- K2NiF4-type TiSr₂O₄: r²SCAN0 calculated band gap Eg 4.66 eV [expt.: band gap = 3.5 eV (powder, UV-Vis against BaSO4)]